Computed values

compound; space group; system; functional; remark; result; experiment
ScCu2InO4; P2/m; -; B3LYP; -; computed band-gap energy 3.00 eV; -
Ge₂C; Imma; -; PET-OMAD-S (machine-learned potential); -; volume 14.8 Å³/atom; -
CsGeI2Br; P4/mmm; -; RPBE; -; computed minimum vertical band gap 0.504 eV; -
MnPtAlSn; F4̄3m; -; PBEsol; -; net magnetization 0.95 μ_B/atom; -
SnZrTi₂O₈; Pmm2; -; rigid-ion Morse (force field); -; volume 11.7 Å³/atom; -
SnGe₃; P6̄m2; (0001) biaxial strain, ε = -2%; GFN1-xTB (tight binding); -; volume 25.8 Å³/atom; -
indium monosulfide; -; atomically thin sheet, uniaxial ΔL/L0 = +1.6% along the in-plane direction orthogonal to a shortest lattice vector; PBE; -; electron band mass 0.24 m0; -
Pb₅SnS₄Se₂; C2/m; uniaxial strain ∥ [010]: +3%; PBE; -; "length of lattice vector a 22.08 Å; unit-cell parameter b 4.410 Å; unit-cell edge length c 7.365 Å; volumetric mass density 7.110 g/cm^3; average nearest-neighbor distance ⟨dNN⟩ 3.002 Å; shortest Pb–neighbor distance in the first coordination shell 2.988 Å"; -
HfSiC₂; P6₃mc; -; PBE; -; electron band mass 0.53 m0; -
barium carbonate; R32; -; SCAN; doubtful: it includes the strain energy of another functional's geometry; energy relative to the Pnma phase 71.61 meV atom⁻¹; -
ZnMn₃Te₄; P3̄m1; -; PBEsol; -; formation energy -0.03 eV/atom; -
Ag₂Sn₃; P3̄m1; -; PBE+D3(BJ); -; average DOS within approximately ±0.2 eV of the Fermi level 0.433 states/eV per atom; -
hafnium germanate; Cmmm; -; GW (G0W0 from LDA); -; computed band-gap energy 3.58 eV; -
In₂AlP₃; P3m1; uniaxial strain ∥ [0001]: +0.8%; GFN1-xTB (tight binding); -; "strain energy 0.441 meV atom⁻¹; stress along the uniaxial loading direction (positive for tension) 0.749 GPa"; -
In₂GaP₃; P3m1; (0001) biaxial strain, ε = -1%; PBE; -; strain along the (0001) plane normal 0.538 %; -
Cd₅Se₂Te₃; Cm; -; PBEsol; -; computed minimum vertical band gap 0.274 eV; -
Ti₄GaAl₃; Pmmm; -; LDA; doubtful: it includes the strain energy of another functional's geometry; formation energy -0.45 eV/atom; -
trisodium vanadate; I4̄2m; at p = 4 GPa; PET-OMat-S (machine-learned potential); -; volume 14.4 Å³/atom; -
KNaSbNbO₆; F4̄3m; (110) biaxial strain, ε = +1.5%; PBE; -; total (electronic + ionic) dielectric constant 44.6; -
Sc5Co2In4; Pbam; -; PBE; -; volume 20.0 Å³/atom; -
Ga₅PAs₄; Cm; cell parameters taken from In₅PAs₄; r²SCAN; -; "average nearest-neighbor distance ⟨dNN⟩ 2.609 Å; mean distance d_avg of the 4 nearest atoms from the Ga site 2.628 Å"; -
TaVO₅; P2₁/m; (010) biaxial strain, ε = +3%; r²SCAN; -; "maximum distance from Ta to its first-shell neighbors 2.338 Å; strain along the (010) plane normal -2.148 %"; -
Cr₃Ir; Pm3̄n; uniaxial strain ∥ [110]: +0.8%; PBEsol; -; volume 12.1 Å³/atom; unstrained Cr3Ir (Pm-3n): volume = 12.71 Å³/atom (diffraction)
K2TaNbO6; R3m; +2.25% biaxial strain in the (0001) plane; r²SCAN; -; electron band mass 0.97 m0; -